When MgZnO2 in R-3m (+1.5% biaxial strain in the (0001) plane, other dimensions held) is calculated with PBEsol, the computed smallest direct gap is 2.341 eV. Measurements on MgZnO2 (alloy, P63mc) find a band gap of 4.5 eV (film).

When cubic ordered Si0.5Sn0.5 in No. 225 (-1.5% biaxial strain in the (001) plane) is calculated with GFN1-xTB (tight binding), the energy relative to the unstrained cell is 8.535 meV/atom and the mean in-plane stress, positive in tension is -4.871 GPa.

We ran PET-OMat-S (machine-learned potential) on rhombohedral Mn2BiSbO6 in No. 146 (+1.5% biaxial strain in the (0001) plane) and found that its volume is 13.4 Å³ per atom.

When tetragonal ruthenium nickel germanide (RuNiGe2) in No. 123 (-1.5% biaxial strain in the (001) plane) is calculated with SevenNet-0 (machine-learned potential), the lowest optical phonon at the zone centre (negative if imaginary) is -54.41 cm⁻¹.

When orthorhombic FeNi3 intermetallic in No. 47 is calculated with WC, the net moment is 1.13 μB per atom. Experiment gives FeNi3 (Cu3Au type, Pm-3m) a saturation moment per atom of 1.2 μB (ordered, approximate).

When Mn2PBr in R3m is calculated with rev-vdW-DF2, the volume is 19.4 Å³ per atom.

When PtAg6CuAl8 in Pmmm is calculated with EAM (force field) (remark: doubtful: it relaxed to a cell whose proportions differ from the given one's by over 8%), the bulk modulus is 99 GPa.

When Pd4GeHf in P-6m2 is calculated with PBE+rVV10L, the computed band gap is 0.00 eV.

When CLYC (caesium lithium yttrium chloride) (-1.6% uniaxial strain along [001]) is calculated with PBE, the lowest optical phonon at the zone centre (negative if imaginary) is 39.30 cm⁻¹, the mean electronic relative permittivity is 2.883, the long-wavelength refractive index (mean over directions) is 1.698 and the birefringence (extraordinary less ordinary index) is 0.000. In experiments on unstrained Cs2LiYCl6 (Fm-3m), the refractive index is 1.81 (at 305 nm).

We ran PBE on cubic BiFePbBaO6 in No. 216 (no spin) (remark: doubtful) and found that its density of states within about 0.4 eV of the Fermi level is 0.856 states/eV per atom.

When CuAl2-type CrSb2 in I4/mcm (spins alternating (001) planes) is calculated with PBE, the density of states within about 0.4 eV of the Fermi level is 0.876 states/eV per atom, the largest spin moment on one atom is 2.908 μB and the energy relative to the ferromagnetic start is 159.7 meV per Cr atom. Experimentally, CrSb2 (orthorhombic marcasite, Pnnm) has an ordered moment of 1.9 μB (for Cr, neutron diffraction).

We ran HSE06 on rhombohedral manganese monoselenide in No. 166 (+1% biaxial strain in the (0001) plane) and found that its net moment is 0.00 μB per atom.